Computed values

Cd3PbS4 [#6]
functional: r²SCAN
atomic volume: 27.2 Å³ per atom

ZnCd4SeTe4 [#8]
functional: r²SCAN
atomic volume: 32.4 Å³ per atom

Pd5Hf [#65]
functional: r²SCAN+rVV10
atomic volume: 15.4 Å³ per atom

orthorhombic CaTiO3 [Pnma]
functional: r²SCAN+SOC
atomic volume: 11.1 Å³ per atom
measured: volume 11.17 Å³/atom (diffraction)

Hf3PdCoAgAl3 [P-6]
functional: PET-OMat-S (machine-learned potential)
atomic volume: 17.2 Å³ per atom

Al2Cu2PtIrHf2 [#42]
functional: r²SCAN
atomic volume: 15.5 Å³ per atom

SbOBr [P4/nmm]
functional: HSE06+D3
atomic volume: 20.2 Å³ per atom

Ca2LaPt2PdGa3 [Amm2], at 3 GPa
functional: r²SCAN+SOC
atomic volume: 19.8 Å³ per atom